First-principles data

At the PBE level, BaMnSbBi in I4/mmm shows a lowest optical phonon at the zone centre (negative if imaginary) of 14.80 cm⁻¹.
At the r2SCAN level, Ba2LaNbO6 in Pmm2 (remark: doubtful) shows a hole mass (harmonic mean over directions) of 2.459 m_e.
According to r2SCAN, IrWO5 in Amm2 (-1.6% biaxial strain in the (001) plane) has a density of states within about 0.2 eV of the Fermi level of 0.219 states/eV per atom, an energy relative to the unstrained cell of 13.92 meV/atom and a mean in-plane stress, positive in tension of -10.63 GPa.
At the PBEsol level, a 2D sheet of Hf3SnSSe7 shows a mean distance to the nearest neighbour of 2.623 Å, a height between the outermost atoms of 3.392 Å, a lattice constant a of 3.715 Å, a lattice constant b of 12.97 Å and a mean distance from the Sn site to its 6 nearest neighbours of 2.688 Å.
At the rev-vdW-DF2 level, FeZnTe2 in P-4m2 (+2.4% [110] uniaxial strain) shows a volume of 25 Å³ per atom.
According to PBEsol, CoAl in R-3m (ISPIN = 1) has a volume of 12 Å³ per atom.
According to PW91, a 2D sheet of GeP has a hole mass (harmonic mean over directions) of 0.441 m_e.
At the HSE06@PBE level, wurtzite BeO (+1% [11-20] uniaxial strain) shows a computed smallest direct gap of 9.423 eV. Experimentally, unstrained BeO (wurtzite, P63mc) has a band gap of 10.63 eV (77 K, direct).
At the LDA level, Co2Si in Fm-3m shows a volume of 12 Å³ per atom. As measured, Co2Si (Pnma) has a volume of 10.89 Å³/atom (diffraction).
According to r2SCAN, PdAl4 in Ccce (remark: doubtful) has a density of states within about 0.2 eV of the Fermi level of 0.347 states/eV per atom.
According to r2SCAN, Sc3GaN4 in P4/mmm has a volume of 11 Å³ per atom.
According to PBEsol, Ba4Ti2PtO10 in Cmce (+2% [010] uniaxial strain) has an energy relative to the unstrained cell of 2.065 meV/atom and a uniaxial stress, positive in tension of 2.229 GPa.
At the PET-MAD-S 1.6 (machine-learned potential) level, YScAlN3 in Imm2 ((001) biaxial strain, ε = +2.4%) shows an energy relative to the unstrained cell of 17.13 meV/atom and a mean in-plane stress, positive in tension of 9.556 GPa.
According to PBEsol, β-LiGaO2 (-1% [010] uniaxial strain) has a lattice constant a of 5.420 Å, a lattice constant b of 6.306 Å, a lattice constant c of 5.028 Å, a density of 4.200 g/cm³, a mean distance to the nearest neighbour of 1.876 Å and a shortest distance from O to its first shell of neighbours of 1.849 Å. When LiGaO2 (Pna21) is measured, a = 5.406, c = 5.013 Å (on the paper's own axes). When unstrained LiGaO2 (orthorhombic, class 2mm, Pna21) is measured, the density is 4.19 g/cm³.
At the SevenNet-0 (machine-learned potential) level, Ga3AlSbAs3 in Pm shows a bulk modulus of 53 GPa.
According to RPBE, Cr2CoGa in Fm-3m (at 4.5 GPa) has a net magnetic moment of 1.5 μB per atom.
According to MACE-MPA-0 (machine-learned potential), Ni3In2Bi2 in C2/m has a volume of 20 Å³ per atom.
At the HSE06 level, WMoS2Se2 in P3m1 shows a computed band gap of 1.1 eV. In the lab, WMoS2Se2 (alloy, P63/mmc) shows an optical gap of 1.74 eV (nanostructure, UV-Vis absorbance).
According to PBEsol, SrTiO3 in R3m has a volume of 12 Å³ per atom. Experimentally, SrTiO3 (Pm-3m) has a volume of 11.91 Å³/atom (diffraction).
At the PET-MAD-S 1.6 (machine-learned potential) level, LuPdIn in P-62m (-2% biaxial strain in the (0001) plane) shows a volume of 20 Å³ per atom.
According to PBEsol, orthorhombic tridymite (SiO2) in C2221 ((001) biaxial strain, ε = -2%) has a computed band gap of 5.4 eV. When unstrained SiO2 (hexagonal, P3121) is measured, the band gap is 8.9 eV (direct).
According to LDA, a 2D sheet of ZrS2 (-0.75% uniaxial strain along the shortest lattice vector) (remark: without LO-TO splitting) has a highest zone-center phonon frequency of 348 cm⁻¹.
At the PET-OMat-S (machine-learned potential) level, TaWC2 in P-6m2 shows a volume of 13 Å³ per atom.
At the PET-MAD-S 1.6 (machine-learned potential) level, TiSi in Fm-3m shows a bulk modulus of 121 GPa.
According to PBE, C15 CaPt2 in Fd-3m has a density of states within about 0.2 eV of the Fermi level of 0.703 states/eV per atom, a shear modulus (Hill average) of 58.82 GPa, a Young's modulus (Hill average) of 153.9 GPa, an elastic constant C11 of 194.9 GPa, an elastic constant C12 of 103.1 GPa and an elastic constant C44 of 69.45 GPa.
According to CHGNet 0.3.0 (machine-learned potential), Ru3VO6 in R3 (remark: without LO-TO splitting) has a highest zone-center phonon frequency of 630 cm⁻¹.
According to PET-OMAD-S (machine-learned potential), Li8TiO6 in R-3 has a volume of 8 Å³ per atom.
According to HSE06, Sc2O3 in R-3c (+2% [0001] uniaxial strain) has a computed smallest direct gap of 6.180 eV. In experiments on unstrained Sc2O3 (Ia-3), the band gap is 5.7 eV.
At the SevenNet-l3i5 (machine-learned potential) level, TiNb3Ru4 in Cmmm (+2% uniaxial strain along [100]) shows a volume of 16 Å³ per atom.
At the rigid-ion Morse (force field) level, MgZnO2 in Pmc21 (-1% uniaxial strain along [100]) (remark: without LO-TO splitting) shows a highest zone-center phonon frequency of 644 cm⁻¹.
At the PET-MAD-S 1.6+D3(BJ) (machine-learned potential) level, Zr2SiGeO8 in Pmmm ((010) biaxial strain, ε = -0.5%) shows an energy relative to the unstrained cell of 1.029 meV/atom and a mean in-plane stress, positive in tension of -3.119 GPa.
According to PBEsol, NbCoCu in Imma (-2.4% [001] uniaxial strain) has a volume of 13 Å³ per atom.